Simulation summary

ZrPtSe2Te2 in P3m1, No. 156 was studied in SCAN+rVV10, where its volume equals 25.7 Å3/atom.
InZn in Pmmn, No. 59 was studied in HSE06, where its volume equals 21.4 Å3/atom.
Within PET-OMat-S+D3(BJ) (machine-learned potential), In2S3 in C2/m, No. 12 is found to have a volume of 22.8 Å3/atom. Measurements on In2S3 (R-3c) find a volume of 21.83 Å³/atom (diffraction).
Within r²SCAN, BaZrO3 in I4/mcm is found to have a volume of 14.9 Å3/atom. In the lab, BaZrO3 (Pm-3m) shows a volume of 14.73 Å³/atom (diffraction).